hexagonal CdS (#186), same cell size and shape as CdSe; Stillinger-Weber (force field); Voigt–Reuss–Hill shear modulus: 36.07 GPa; VRH-averaged elastic modulus E: 85.22 GPa; C11: 94.58 GPa; C12: 21.64 GPa; C13: 17.59 GPa; C33: 98.62 GPa; vs experiment: unstrained CdS (P63mc): shear modulus = 15 GPa, Young's modulus = 42 GPa, C11 = 90.7 GPa; unstrained CdS (hexagonal, P63mc): C12 = 58.1 GPa (single crystal), C13 = 46.38 GPa (single crystal), C33 = 91.83 GPa (single crystal, 298 K)
cubic Cu2S; PBEsol; Voigt–Reuss–Hill shear modulus: 24.54 GPa; VRH-averaged elastic modulus E: 68.63 GPa; C44: 36.70 GPa; polycrystalline transverse sound velocity: 1.953 km s⁻¹; elastic Debye temperature θD: 275.1 K; vs experiment: Debye temperature = 145 K (superionic cubic)
tetragonal RuNiSi2 (#123); SevenNet-l3i5 (machine-learned potential); Voigt–Reuss–Hill shear modulus: 51.42 GPa; VRH-averaged elastic modulus E: 144.3 GPa; C11: 306.5 GPa; C12: 230.8 GPa; C13: 217.9 GPa; C33: 301.5 GPa
marcasite-type FeSe2 (#58); PBE; Voigt–Reuss–Hill shear modulus: 90.81 GPa; VRH-averaged elastic modulus E: 216.1 GPa; isotropic Poisson ratio (VRH): 0.190; polycrystalline longitudinal elastic wave velocity vl: 5.824 km s⁻¹; polycrystalline transverse sound velocity: 3.604 km s⁻¹
hexagonal CoPt (#194); PET-OMat-S (machine-learned potential); Voigt–Reuss–Hill shear modulus: 95.67 GPa; VRH-averaged elastic modulus E: 247.7 GPa; C11: 354.9 GPa; C12: 145.4 GPa; C13: 115.7 GPa; C33: 345.2 GPa; vs experiment: CoPt (phase not stated): Young's modulus = 196.13 GPa (tempered after quenching, partly ordered)
trigonal GaAl2AsSb2 (#156); PBE; Voigt–Reuss–Hill shear modulus: 31.25 GPa; VRH-averaged elastic modulus E: 78.08 GPa; C11: 97.86 GPa; C12: 32.04 GPa; C13: 25.16 GPa; C33: 106.3 GPa
zinc-blende SiGe (F-43m); r2SCAN; Voigt–Reuss–Hill shear modulus: 63.85 GPa; VRH-averaged elastic modulus E: 152.9 GPa; C11: 148.8 GPa; C12: 52.01 GPa; C44: 76.88 GPa
NbW (Cmmm); PET-MAD-S 1.6 (machine-learned potential); Voigt–Reuss–Hill shear modulus: 70.12 GPa; VRH-averaged elastic modulus E: 185.5 GPa; isotropic Poisson ratio (VRH): 0.323; polycrystalline longitudinal elastic wave velocity vl: 4.441 km s⁻¹; polycrystalline transverse sound velocity: 2.272 km s⁻¹; elastic Debye temperature θD: 295.2 K
TaNbC2 (P-3m1); PET-OMAD-S (machine-learned potential); Voigt–Reuss–Hill shear modulus: 163.2 GPa; VRH-averaged elastic modulus E: 411.5 GPa; C11: 468.6 GPa; C12: 117.3 GPa; C13: 213.4 GPa; C33: 613.3 GPa
tetragonal Na5SrCaP3 (#119); PET-OMat-S+D3(BJ) (machine-learned potential); Voigt–Reuss–Hill shear modulus: 19.64 GPa; VRH-averaged elastic modulus E: 48.12 GPa; C11: 55.43 GPa; C12: 20.60 GPa; C13: 15.63 GPa; C33: 49.07 GPa
orthorhombic AgAsF4 (#65); PET-MAD-S 1.6 (machine-learned potential); Voigt–Reuss–Hill shear modulus: 8.63 GPa; VRH-averaged elastic modulus E: 24.67 GPa
tetragonal PtAg2Au3 (#99); EAM (force field); Voigt–Reuss–Hill shear modulus: 32.61 GPa; VRH-averaged elastic modulus E: 90.77 GPa; C11: 213.3 GPa; C12: 101.2 GPa; C13: 124.4 GPa; C33: 148.7 GPa
orthorhombic SnGeSi2O8 (#65); MACE-MPA-0 (machine-learned potential); Voigt–Reuss–Hill shear modulus: 142.4 GPa; VRH-averaged elastic modulus E: 354.5 GPa
Eu2ZrTiO6 (P4/mmm); MACE-MPA-0 (machine-learned potential); Voigt–Reuss–Hill shear modulus: 91.75 GPa; VRH-averaged elastic modulus E: 232.3 GPa; C11: 320.4 GPa; C12: 92.19 GPa; C13: 87.83 GPa; C33: 314.5 GPa
monoclinic In3PAsSb (#8); PBEsol (remark: doubtful); Voigt–Reuss–Hill shear modulus: 25.63 GPa; VRH-averaged elastic modulus E: 66.32 GPa; isotropic Poisson ratio (VRH): 0.294; Vickers hardness (empirical model): 3.869 GPa; polycrystalline longitudinal elastic wave velocity vl: 4.024 km s⁻¹; polycrystalline transverse sound velocity: 2.173 km s⁻¹
rock-salt GeSe; PBEsol; Voigt–Reuss–Hill shear modulus: 44.78 GPa; VRH-averaged elastic modulus E: 109.3 GPa; C11: 185.5 GPa; C12: 4.82 GPa; C44: 26.82 GPa; isotropic Poisson ratio (VRH): 0.220
cubic TiRu2Al (#225), same cell size and shape as TiNi2Al; MACE-MPA-0 (machine-learned potential); Voigt–Reuss–Hill shear modulus: 148.0 GPa; VRH-averaged elastic modulus E: 389.8 GPa; C11: 587.2 GPa; C12: 238.0 GPa; C44: 132.6 GPa; isotropic Poisson ratio (VRH): 0.317
orthorhombic Sn2Zn3O5 (#44); SevenNet-l3i5 (machine-learned potential); Voigt–Reuss–Hill shear modulus: 9.11 GPa; VRH-averaged elastic modulus E: 26.23 GPa; isotropic Poisson ratio (VRH): 0.440; polycrystalline longitudinal elastic wave velocity vl: 3.863 km s⁻¹; polycrystalline transverse sound velocity: 1.267 km s⁻¹; elastic Debye temperature θD: 174.0 K
orthorhombic SiSe2 (#72), same cell size and shape as SiS2; PBE+D3(BJ); Voigt–Reuss–Hill shear modulus: 10.65 GPa; VRH-averaged elastic modulus E: 28.49 GPa; isotropic Poisson ratio (VRH): 0.337
monoclinic Cs6ZnSnSe6 (#8); PET-OMat-S+D3(BJ) (machine-learned potential); Voigt–Reuss–Hill shear modulus: 5.36 GPa; VRH-averaged elastic modulus E: 14.34 GPa
orthorhombic Hg5SeTe4 (#44); Stillinger-Weber (force field); Voigt–Reuss–Hill shear modulus: 14.96 GPa; VRH-averaged elastic modulus E: 40.29 GPa; isotropic Poisson ratio (VRH): 0.347; polycrystalline longitudinal elastic wave velocity vl: 2.799 km s⁻¹; polycrystalline transverse sound velocity: 1.356 km s⁻¹; elastic Debye temperature θD: 142.2 K
trigonal GaVCSi (#156); PET-OMat-S (machine-learned potential); Voigt–Reuss–Hill shear modulus: 19.07 GPa; VRH-averaged elastic modulus E: 53.94 GPa; C11: 112.3 GPa; C12: 88.57 GPa; C13: 94.30 GPa; C33: 216.5 GPa
rhombohedral Hg2Zn3S4Se (#160); PET-OMAD-S (machine-learned potential); Voigt–Reuss–Hill shear modulus: 23.66 GPa; VRH-averaged elastic modulus E: 63.26 GPa; C11: 93.47 GPa; C12: 49.78 GPa; C13: 43.55 GPa; C33: 124.2 GPa
rhombohedral Hg2Mg3S4Se (#160); PET-MAD-S 1.6 (machine-learned potential); Voigt–Reuss–Hill shear modulus: 16.30 GPa; VRH-averaged elastic modulus E: 44.44 GPa; C11: 75.66 GPa; C12: 45.37 GPa; C13: 40.06 GPa; C33: 84.46 GPa
orthorhombic Ta3NiC4 (#71); PET-OMat-S (machine-learned potential); Voigt–Reuss–Hill shear modulus: 143.3 GPa; VRH-averaged elastic modulus E: 370.0 GPa; isotropic Poisson ratio (VRH): 0.291; polycrystalline longitudinal elastic wave velocity vl: 6.128 km s⁻¹; polycrystalline transverse sound velocity: 3.328 km s⁻¹; elastic Debye temperature θD: 506.1 K
trigonal Ru6Rh7Co (#156); MACE-MPA-0 (machine-learned potential); Voigt–Reuss–Hill shear modulus: 158.1 GPa; VRH-averaged elastic modulus E: 404.4 GPa; C11: 568.7 GPa; C12: 206.3 GPa; C13: 174.9 GPa; C33: 498.2 GPa
tetragonal NbCo2Ti (#123); PET-OMat-S (machine-learned potential); Voigt–Reuss–Hill shear modulus: 62.12 GPa; VRH-averaged elastic modulus E: 167.2 GPa; C11: 262.2 GPa; C12: 127.0 GPa; C13: 143.2 GPa; C33: 275.6 GPa
VCo2PtSi2 (P21/m); SevenNet-l3i5 (machine-learned potential); Voigt–Reuss–Hill shear modulus: 59.56 GPa; VRH-averaged elastic modulus E: 162.9 GPa; isotropic Poisson ratio (VRH): 0.367; polycrystalline longitudinal elastic wave velocity vl: 5.484 km s⁻¹; polycrystalline transverse sound velocity: 2.511 km s⁻¹; elastic Debye temperature θD: 364.9 K
hexagonal ZrN (#194); PET-OMat-S (machine-learned potential); Voigt–Reuss–Hill shear modulus: 138.9 GPa; VRH-averaged elastic modulus E: 346.9 GPa; C11: 439.8 GPa; C12: 135.6 GPa; C13: 113.7 GPa; C33: 468.1 GPa; vs experiment: ZrN (Fm-3m): shear modulus = 160 GPa, Young's modulus = 392 GPa (polycrystal, sound velocity)
tetragonal SrSbNO2 (#140); MACE-MPA-0 (machine-learned potential); Voigt–Reuss–Hill shear modulus: 84.55 GPa; VRH-averaged elastic modulus E: 210.0 GPa; C11: 214.9 GPa; C12: 72.58 GPa; C13: 84.67 GPa; C33: 335.8 GPa
trigonal Al3NPAs (#156); PET-OMat-S (machine-learned potential); Voigt–Reuss–Hill shear modulus: 38.88 GPa; VRH-averaged elastic modulus E: 101.5 GPa; C11: 127.5 GPa; C12: 60.41 GPa; C13: 55.16 GPa; C33: 202.1 GPa
wurtzite MgTe (#186); PET-MAD-S 1.6+D3(BJ) (machine-learned potential); Voigt–Reuss–Hill shear modulus: 12.38 GPa; VRH-averaged elastic modulus E: 33.32 GPa; C11: 53.34 GPa; C12: 28.84 GPa; C13: 24.63 GPa; C33: 60.25 GPa